DFT results

Compound	Symmetry	Case	Functional	Remark	Result	measured
Sc2VAsO8	Amm2	on the lattice of Sc2NbVO8	HSE06+BSE	-	EB of the lowest-lying direct exciton 1.329 eV; lowest optically allowed excitonic transition energy 3.674 eV; n_BSE(589 nm) 2.076	-
SrCuCrS3	Cmcm	spins up-up-down	SCAN0	-	magnetic moment 0.17 Bohr magnetons per atom	-
Ag2PbSiO4	I-4	at 16 GPa	HSE06	-	calculated energy band gap 2.35 eV	-
Ti4SnSiC2	P-6m2	+1% uniaxial strain along [11-20], other dimensions held	HSE06	-	calculated energy band gap 0.00 eV	-
CuCo2Sn2	Pmma	+0.8% biaxial strain in the (100) plane	PBEsol	-	calculated energy band gap 0.00 eV	-
Ba2SnO4	Fddd	-	SG4	-	effective mass of electrons 0.41 m₀	-
BaPbZr2O6	Pmm2	-	PBEsol	doubtful	hole conductivity effective mass (directional harmonic mean) 1.717 m₀	-
RbSbV2O6	I-42m	-	PET-OMat-S (machine-learned potential)	without LO-TO splitting	highest Γ-point phonon frequency 753 cm⁻¹	-
HgAlInSe2Te2	C2	-	SCAN	doubtful: it includes the strain energy of another functional's geometry	enthalpy of formation -0.52 eV per atom	-
Ti2Co2Pd2GaAl	P-4m2	-	r2SCAN	-	crystallographic density Dx 7.825 g/cm3; mean distance to the closest neighbouring atom 2.617 angstrom; unit cell dimension a 4.277 angstrom; unit-cell edge length c 6.068 angstrom; avg. NN distance at the Ti site (8 neighbors) 2.622 angstrom	-
Co4Al3Si	P4/mmm	at 10 GPa	PBEsol	-	volume 10.6 Å³ per atom	-
MnFe5Al6	P4/mmm	+3.38% shear strain between [110] and [001]	PBEsol+SOC	doubtful	magnetic moment 0.08 Bohr magnetons per atom	-
HfZr3Sb2P2	P3m1	-	HSE06	-	calculated energy band gap 0.00 eV	-
C20Br14N4	P-1	at 3 GPa	r2SCAN+D3(BJ)	-	crystallographic density Dx 3.728 g/cm3; mean distance to the closest neighbouring atom 1.550 angstrom; avg. 1NN shell distance (Br site) 1.860 angstrom	-
Mn2Al2Si	P-3m1	-	HSE06	-	magnetic moment 1.32 Bohr magnetons per atom	-
delta-AuSn	-	-	optB88-vdW	-	N(E) within ~0.2 eV of EF 0.345 states/eV per atom; mean Fermi velocity ⟨vF⟩ 11.21 10⁵ m/s; arithmetic mean of the Voigt and Reuss shear moduli 18.49 GPa; E_Hill 50.75 GPa; elastic stiffness constant C11 82.94 GPa; elastic stiffness constant C12 57.15 GPa	Young's modulus 87 GPa (nanoindentation)